Crystal; Symmetry; Case; Method; Remark; Result; measured
Sc3MgGa2; P4/mmm; -; r2SCAN+D3(BJ); -; ΔEf -0.49 eV/atom; -
PtCa2Se; P4/mmm, No. 123; -; DFT (r2SCAN); -; "minimum optical phonon frequency ω_min at the Γ point (imaginary modes negative) 46.15 cm^-1; orientation-averaged phonon thermal conductivity at 300 K 5.075 W/mK; lattice thermal conductivity κ⊥ (normal to c) at 300 K 5.319 W/mK; c-axis κ_lat at 300 K 4.587 W/mK; mean phonon thermal conductivity κph at 300 K, excluding phonon-isotope scattering 5.198 W/mK"; -
ZnLi2Br2Cl2; Cmm2, No. 35; -; DFT (LDA); -; "average electronic part of the relative permittivity 3.145; long-wavelength refractive index n∞ averaged over polarisation directions 1.773"; -
ordered Mg0.25Hg0.75Te; P-43m, No. 215; -; TPSS; doubtful: the gap is so narrow that the bands may be crossed or inverted; calculated energy band gap 0.08 eV; -
LaFe2P2; I4/mmm; at 6 GPa; DFT (r2SCAN); -; "a 3.764 Å; c lattice constant 10.68 Å; calculated density 6.862 g/cc; mean nearest-neighbour distance 2.353 Å; average Fe-site bond length (4 nearest neighbors) 2.165 Å"; LaFe2P2 (I4/mmm) at ambient pressure: a = 3.838, c = 11.006 Å (295 K)
TaNbCu3Ru3; P4mm; -; DFT (r2SCAN); without LO-TO splitting; highest Γ-point phonon frequency 243 cm^-1; -
rhombohedral BiFeO3; R3c; +1% biaxial strain in the (10-10) plane; PET-OMat-S (machine-learned potential); -; "elastic strain energy 1.200 meV atom⁻¹; mean in-plane stress (negative in compression) 1.483 GPa"; -
YLa5Cl6; Cm, No. 8; -; r2SCAN+D3(BJ); -; "average DOS within approximately ±0.4 eV of the Fermi level 0.697 states/eV per atom; maximum phonon frequency at Γ (simulation cell) 250.9 cm^-1"; -
CaCuF6; R-3; -1.6% biaxial strain in the (0001) plane; SevenNet-l3i5 (machine-learned potential); -; cell volume per atom 13.7 Å³ per atom; -
indium tantalate; Cmmm, No. 65; under +4.5% shear between [010] and [100]; r2SCAN+D3(BJ)-ATM; -; "minimum optical phonon frequency ω_min at the Γ point (imaginary modes negative) 29.71 cm^-1; average electronic part of the relative permittivity 4.596; long-wavelength refractive index n∞ averaged over polarisation directions 2.144"; -
GaAl2As2Sb; I-4m2; -; DFT-PBEsol; -; "hole effective mass (harmonic mean over directions) 0.153 m₀; Hill-averaged shear modulus GH 35.54 GPa; E_VRH 89.90 GPa; second-order elastic constant C11 118.2 GPa; second-order elastic constant C12 25.27 GPa"; -
WNb2Mo3; P4/mmm; -; OFR2; -; calculated energy band gap 0.00 eV; -
Ga3RuCaLi; R3m, No. 160; (0001) biaxial strain, ε = +1.5%; hybrid DFT (HSE06); -; minimum optical phonon frequency ω_min at the Γ point (imaginary modes negative) 112.8 cm^-1; -
ZnAg2GeSe2Te2; C2, No. 5; -; HISS; -; conduction-band effective mass 0.12 m₀; -
gallium(III) arsenide; P4_2/mnm, No. 136; biaxially strained by +3.6% in the (001) plane, cell otherwise fixed; r2SCAN0; -; calculated minimum direct band gap 1.586 eV; unstrained GaAs (zincblende, F-43m): band gap = 1.43 eV
Zn2AuTi; F-43m, No. 216; -; vdW-DF; -; cell volume per atom 16.3 Å³ per atom; -
hafnium trialuminide; Pm-3m, No. 221; at 12 GPa; DFT (LDA); -; "average DOS within approximately ±0.2 eV of the Fermi level 0.391 states/eV per atom; average electron speed at the Fermi level 8.577 10⁵ m/s"; -
ordered Sn1.5Ge1.5N4; R-3m, No. 166; -; PET-MAD-S 1.6 (machine-learned potential); -; bulk modulus K 203 GPa; -
CSi3; P-3m1, No. 164; -; DFT (r2SCAN); -; cell volume per atom 14.7 Å³ per atom; -
Cd2Au4YLa5; I4mm, No. 107; at the lattice parameters of La5YAu4Zn2; DFT (LDA); -; average DOS within approximately ±0.4 eV of the Fermi level 0.938 states/eV per atom; -
ordered Cd0.6Hg0.4S; I-4m2, No. 119; -; mBJ; -; calculated minimum direct band gap 1.692 eV; -
Cd2Cu2Ba3As4; P-3m1, No. 164; -; DFT (r2SCAN); -; ΔEf -0.86 eV/atom; -
Ni2PdW; I-4m2, No. 119; -; DFT (r2SCAN); -; "average DOS within approximately ±0.2 eV of the Fermi level 0.602 states/eV per atom; average electron speed at the Fermi level 3.608 10⁵ m/s"; -
GaAg2Ce; Fm-3m, No. 225; -; DFT-PBEsol; -; "calculated density 8.818 g/cc; mean nearest-neighbour distance 2.964 Å; a 6.844 Å; average Ga-site bond length (8 nearest neighbors) 2.964 Å"; -